Simulation summary

Ga₅P₃Se₃ in Pm, No. 6, Te substitutional on Se (2-fold site), 1/9 substitution / DD-PBE0+SOC / theoretical largest E_g near the Fermi energy 0.959 eV / theoretical electronic gap between occupied and empty levels 0.959 eV
InGa3N4 in R3m / RS-DDH / theoretical largest E_g near the Fermi energy 1.653 eV / theoretical electronic gap between occupied and empty levels 1.653 eV [experimental value: In0.25Ga0.75N (alloy, wurtzite, P63mc): band gap = 2.71 eV (film, spectroscopic ellipsometry)]
SiO₂ in Pnnm, No. 58 / PBE0 / theoretical largest E_g near the Fermi energy 8.148 eV / theoretical electronic gap between occupied and empty levels 8.148 eV [experimental value: SiO2 (phase not stated): band gap = 9.0 eV (300 K)]
CuK₂RbCs₂Sb₂ in R3̄m, No. 166, neutral Cu vacancy, 32 atoms/cell / revPBE0 (remark: doubtful) / theoretical largest E_g near the Fermi energy 1.333 eV / theoretical electronic gap between occupied and empty levels 1.333 eV
AgCsC₂ in P4₂/mmc, No. 131, neutral interstitial O atom, 32 atoms/cell / PBEsol / theoretical largest E_g near the Fermi energy 2.070 eV / theoretical electronic gap between occupied and empty levels 2.070 eV
Zn₈SSeTe₆ in Pmm2, No. 25, neutral Te vacancy (site 2 of 3), 32 atoms/cell / MN12-SX / theoretical largest E_g near the Fermi energy 2.285 eV / theoretical electronic gap between occupied and empty levels 2.285 eV
galena (PbS) in Fm-3m, Cu substituting for Pb, 25% Cu / HSE06 / theoretical largest E_g near the Fermi energy 0.347 eV / theoretical electronic gap between occupied and empty levels 0.000 eV [experimental value: undoped PbS (Fm-3m): band gap = 0.42 eV (300 K)]
HgZn3STe3 in Amm2 / HSE03 / theoretical largest E_g near the Fermi energy 0.811 eV / theoretical electronic gap between occupied and empty levels 0.811 eV